First-principles data

Calculations on aluminum gallium phosphide (AlGa2P3) (Imm2) (at 8 GPa) with WC yield a theoretical smallest direct gap of 1.781 eV. Calculations on zinc telluride (ZnTe) (P6422) with PBEsol yield a density of 6.371 g/cm³, a mean distance to the nearest neighbour of 2.664 Å, a lattice constant a of 4.266 Å, a lattice constant c of 9.575 Å and a shortest distance from Zn to another atom of 2.664 Å. As measured, ZnTe (F-43m) has a density of 5.72 g/cm³. With GFN1-xTB (tight binding), we obtain for a two-dimensional crystal of ZrSSe (+0.5% biaxial strain in its plane) (remark: without LO-TO splitting) a highest zone-center phonon of 268 cm-1. Calculations on TiNb5N6 (Cmmm) with PBEsol yield a theoretical band gap of 0.00 eV. With SevenNet-0 (machine-learned potential), we obtain for ordered In0.6Al0.4As (Cm) a lowest optical phonon at the zone centre (negative if imaginary) of 51.37 cm⁻¹. With PBE, we obtain for In3CuS3Te2 (P-62m) a volume of 34.5 Å³/atom. With PBE, we obtain for lithium copper titanium sulfide (LiCuTi4S8) (F-43m) (-2% uniaxial strain along [111]) (remark: doubtful) a density of states within about 0.4 eV of the Fermi level of 0.487 states/eV per atom. With PBE+D3(BJ), we obtain for ZrTiSn2Te8 (P2/m) (+0.8% biaxial strain in the (100) plane) a density of states within about 0.4 eV of the Fermi level of 0.555 states/eV per atom, an energy relative to the unstrained cell of 0.521 meV/atom and a mean in-plane stress, positive in tension of 0.461 GPa. Calculations on a two-dimensional crystal of Si3C5 (-0.8% biaxial strain in its plane) with PBE (remark: doubtful) yield an ionization potential of 4.78 eV. Calculations on SnGe4Si7 (Cm) (+2.25% uniaxial strain along [010]) with r²SCAN yield a lattice constant a of 20.48 Å, a lattice constant b of 4.050 Å, a lattice constant c of 6.832 Å, a density of 3.758 g/cm³, a mean distance to the nearest neighbour of 2.394 Å and a shortest distance from Si to its first shell of neighbours of 2.335 Å. With PBE, we obtain for cesium rubidium lithium chloride (CsRbLi4Cl6) (C2/m) (+0.5% biaxial strain in the (001) plane) an electron effective mass of 0.44 m_e. Calculations on lithium gallium oxide (LiGaO2) (P4/mmm) (-1.6% uniaxial strain along [001]) with LAK yield a volume of 8.4 Å³/atom. In the lab, unstrained LiGaO2 (Pna21) shows a volume of 10.75 Å³/atom (diffraction). Calculations on ordered PbZr0.5Ti0.5O3 (P4mm) with PBEsol yield a lattice constant a of 5.634 Å, a lattice constant c of 4.264 Å, a density of 7.968 g/cm³, a mean distance to the nearest neighbour of 2.038 Å, a shortest distance from Ti to its first shell of neighbours of 1.759 Å and a longest distance from Ti to its first shell of neighbours of 1.964 Å. Calculations on HfTi3N4 (P4/mmm) (+3% biaxial strain in the (100) plane) with PBE yield a lattice constant c of 8.917 Å, a density of 7.353 g/cm³, a mean distance to the nearest neighbour of 2.144 Å, a shortest distance from Ti to its first shell of neighbours of 2.068 Å, a longest distance from Ti to its first shell of neighbours of 2.391 Å and a strain normal to the (100) plane of -1.693 %. Calculations on Li2GaAlO4 (P2/m) (at 7.5 GPa) with PBE yield a volume of 8.3 Å³/atom. With PBE, we obtain for antifluorite Li2Te a lowest optical phonon at the zone centre (negative if imaginary) of 243.3 cm⁻¹, a mean electronic relative permittivity of 4.969, a long-wavelength refractive index (mean over directions) of 2.229 and a birefringence (extraordinary less ordinary index) of 0.000. With LDA, we obtain for thortveitite-type Y2Si2O7 a theoretical smallest direct gap of 4.766 eV. With SevenNet-l3i5 (machine-learned potential), we obtain for intermetallic Ni2Au2In3Sn3 (P3m1) (+1.6% biaxial strain in the (10-10) plane) a volume of 21.9 Å³/atom. Calculations on intermetallic Hf2Au (I4/mmm) with MACE-MPA-0 (machine-learned potential) (remark: without LO-TO splitting) yield a highest zone-center phonon of 157 cm-1. Calculations on CoNi3 (R-3m) (-0.5% uniaxial strain along [0001]) with MEAM (force field) yield an energy relative to the unstrained cell of 0.246 meV/atom and a uniaxial stress, positive in tension of -1.462 GPa. With HSE06, we obtain for a two-dimensional crystal of ScSbSeTe2 (-0.5% uniaxial strain along a shortest lattice vector) (remark: doubtful) an electron affinity of 4.93 eV. Calculations on cadmium platinum hydride (CdPtH6) (R-3) with PBEsol (remark: doubtful) yield a hole mass (harmonic mean over directions) of 0.385 m_e. Calculations on intermetallic TiNi2Zn (Pmmm) with PET-OMat-S (machine-learned potential) yield a shear modulus (Hill average) of 41.92 GPa, a Young's modulus (Hill average) of 115.0 GPa, a Poisson's ratio (Hill average) of 0.372, a longitudinal speed of sound in a polycrystal of 5.243 km/s, a transverse speed of sound in a polycrystal of 2.368 km/s and an elastic Debye temperature of 339.8 K. With PBEsol, we obtain for rosiaite-type NiSb2O6 (P-31m) a bulk modulus of 147 GPa.